Simulation summary

Crystal & Symmetry & System & Functional & Remark & Result & expt. \\
\hline
FeCl2 & - & sheet & DFT (PBEsol) & - & work function 5.33 eV & - \\
BiSrSbO6 & P312 & - & PBE+D3 & doubtful & hole mass (harmonic mean over directions) 4.019 m_e & - \\
VBiPb2O6 & P4/mmm & at 12 GPa & SevenNet-0 (machine-learned potential) & not the ground state & volume 13.4 Å³/atom & VBiPb2O6 (Pc) at ambient pressure: volume 16.36 Å³/atom (diffraction) \\
TiHfSrBaO6 & Cm & +2% uniaxial strain along [001], other dimensions held & DFT (r2SCAN) & - & mean electron mass 0.73 m_e & - \\
Si4Ge3C & P-43m & - & DFT-LDA & - & density of states at the Fermi level 0.063 states/eV per atom & - \\
NiSi & Fm-3m & - & DFT (PBE) & - & density 5.412 g/cm³; mean distance to the nearest neighbour 2.370 Å; lattice constant a 4.740 Å; shortest distance from Ni to another atom 2.370 Å & NiSi (Pnma): density 5.99 g/cm³ \\
PbSiCSn & Cm & - & DFT (PBEsol) & - & mean distance from the Pb site to its 4 nearest neighbours 3.056 Å & - \\
MgP2TiS6 & C2 & - & PBE+D3(BJ) & not the ground state & energy of formation -0.81 eV/atom & - \\